Calculated properties

* MgCdZnTe3 in P3m1, no. 156: PBE+D3(BJ) effective mass of electrons 0.10 m₀
* stishovite (silica), external pressure of 5 GPa: r2SCAN cell volume per atom 8 Å^3/atom [measured: SiO2 (P42/mnm) at ambient pressure: volume 7.75 Å³/atom (diffraction)]
* zirconium disulfide, free-standing 2D crystal: LDA (remark: without LO-TO splitting) highest Γ-point phonon frequency 350 cm^-1
* PtNiSi2 in Pmn21, -3% biaxial strain in the (001) plane, other dimensions held: PBE D(E) averaged from about 0.2 eV below to about 0.2 eV above EF 0.270 states/eV per atom, E_strained − E_unstrained 33.59 meV atom⁻¹, ⟨σ∥⟩ (tension positive) -13.86 GPa
* Cs4LiFeBr8 in P4/mmm, no. 123, (001) in-plane biaxial strain of +4.5%: PET-OMat-S (machine-learned potential) E_strained − E_unstrained 7.071 meV atom⁻¹, ⟨σ∥⟩ (tension positive) 0.487 GPa
* SnC7 in P-43m, no. 215: MACE-MPA-0 (machine-learned potential) softest optical mode frequency at q = 0 (negative if unstable) 235.8 cm^-1
* SbAlPAs in Pmm2, no. 25: r2SCAN D(E) averaged from about 0.2 eV below to about 0.2 eV above EF 0.231 states/eV per atom, mean Fermi velocity ⟨vF⟩ 5.963 10⁵ m/s
* Ag2NiSn in Fm-3m: PBEsol D(E) averaged from about 0.2 eV below to about 0.2 eV above EF 0.498 states/eV per atom, mean Fermi velocity ⟨vF⟩ 6.527 10⁵ m/s
* Ba3Cr2TeO9 in P6_3mc, no. 186: PBE+U enthalpy of formation -2.6 eV atom⁻¹
* W2Se3O, free-standing 2D crystal: PBEsol softest optical mode frequency at q = 0 (negative if unstable) 113.2 cm^-1
* willemite-II silicon nitride: PBE lattice parameter a 6.490 angstrom, crystal density 3.408 g cm⁻³, mean nearest-neighbor separation 1.756 angstrom, minimum distance from N to its nearest neighbors 1.756 angstrom, largest N–ligand distance in the first coordination shell 1.756 angstrom [measured: Si3N4 (phase not stated): density 3.184 g/cm³]
* Pt3Cu in Pmmm, no. 47, +2.4% [001] uniaxial strain: SCAN D(E) averaged from about 0.2 eV below to about 0.2 eV above EF 1.314 states/eV per atom, mean Fermi velocity ⟨vF⟩ 2.906 10⁵ m/s
* K2BiSbS4 in C2/m, no. 12: PET-OMat-S (machine-learned potential) softest optical mode frequency at q = 0 (negative if unstable) -48.09 cm^-1
* Y2InGaSe6 in P-3m1, no. 164: PET-MAD-S 1.6 (machine-learned potential) single-crystal elastic constant C11 26.95 GPa, single-crystal elastic constant C12 65.33 GPa, single-crystal elastic constant C13 39.07 GPa, single-crystal elastic constant C33 82.85 GPa, single-crystal elastic constant C44 12.96 GPa
* zinc-blende aluminum arsenide, +1.2% [001] uniaxial strain: PBE+D3(BJ) cell volume per atom 23 Å^3/atom [measured: unstrained AlAs (F-43m): volume 22.67 Å³/atom (diffraction)]
* Sb2Se2Te, free-standing 2D crystal, under an in-plane biaxial strain of +1.5%: MACE-MPA-0 (machine-learned potential) E_strained − E_unstrained 2.778 meV atom⁻¹, mean normal membrane stress (tension positive) 0.953 N/m
* eta2-AlCu in C2/m, +1.2% uniaxial strain along [001]: LDA D(E) averaged from about 0.2 eV below to about 0.2 eV above EF 0.200 states/eV per atom, E_strained − E_unstrained 0.957 meV atom⁻¹, uniaxial tensile stress (negative in compression) 2.016 GPa
* Ga8P7As in R3, no. 146, under biaxial strain of +2% in the (0001) plane, other dimensions fixed: GFN1-xTB (tight binding) E_strained − E_unstrained 7.274 meV atom⁻¹, ⟨σ∥⟩ (tension positive) 2.630 GPa
* HfTiN2 in C2/m, no. 12, ordered variant in C2/m: SevenNet-0 (machine-learned potential) enthalpy of formation -1.8 eV atom⁻¹
* CdHg3S4 in P3m1, no. 156: WC (remark: doubtful: it includes the strain energy of another functional's geometry) enthalpy of formation -0.3 eV atom⁻¹
* Ti4AlGeC2 in P-6m2: r2SCAN+rVV10 D(E) averaged from about 0.2 eV below to about 0.2 eV above EF 0.375 states/eV per atom
* Ti3Co3SiGe2 in P-62m, no. 189: PET-OMat-S (machine-learned potential) modulus of rigidity (Hill average) 83.63 GPa, E_VRH 215.2 GPa, single-crystal elastic constant C11 264.9 GPa, single-crystal elastic constant C12 107.2 GPa, single-crystal elastic constant C13 129.1 GPa, single-crystal elastic constant C33 253.9 GPa
* HfSnTe4 in I-4, no. 82, under biaxial strain of +2.4% in the (001) plane, other dimensions fixed: PBEsol (remark: doubtful: the gap is so narrow that the bands may be inverted) effective mass of electrons 0.62 m₀
* Fe3GaB in Pm-3m, no. 221, keeping the Fe3GaN lattice: PBEsol (remark: doubtful) D(E) averaged from about 0.2 eV below to about 0.2 eV above EF 0.782 states/eV per atom, spin polarization around the Fermi energy -61.54 %